DFT results

According to r2SCAN+rVV10, SrLaFeSnO6 [Pc] (remark: not the ground state) has a largest on-site spin moment of 4.052 μ_B. According to CHGNet 0.3.0 (machine-learned potential), cubic SrVO3 [Pm-3m] (+0.5% uniaxial strain along [110]) has a V/N of 11.9 Å^3/atom. When unstrained SrVO3 (Pm-3m) is measured, the volume is 11.33 Å³/atom (diffraction). At the DFT-HSE06 level, HfZrSi2C4 [P3m1, No. 156] (+3% biaxial strain in the (0001) plane) shows a calculated Eg (direct) of 1.779 eV and a median energy of optical transitions of 5.176 eV. At the vdW-DF-C09 level, Y4CuAg2In [R-3m] (remark: doubtful: it includes the strain energy of another functional's geometry) shows a ΔEf of -0.36 eV/atom. According to SevenNet-l3i5 (machine-learned potential), Fe6N [P-31m, No. 162] has a Hill shear modulus of 61.04 GPa, an E_Hill of 164.6 GPa, an elastic stiffness constant C11 of 257.0 GPa, an elastic stiffness constant C12 of 136.2 GPa, an elastic stiffness constant C13 of 131.3 GPa and an elastic stiffness constant C33 of 317.0 GPa. At the r2SCAN+rVV10 level, La2PdAs2 [P63/mmc, No. 194] shows a DOS within ~0.2 eV of EF of 0.183 states/eV per atom. According to PBEsol+SOC, PuFe3B2 [P6/mmm, No. 191] (remark: doubtful) has a calculated E_gap of 0.00 eV. At the DFT-PBEsol level, Ru3Pt5 [Cmmm, No. 65] (on the lattice of Ru3Ni5) shows a DOS within ~0.2 eV of EF of 0.905 states/eV per atom.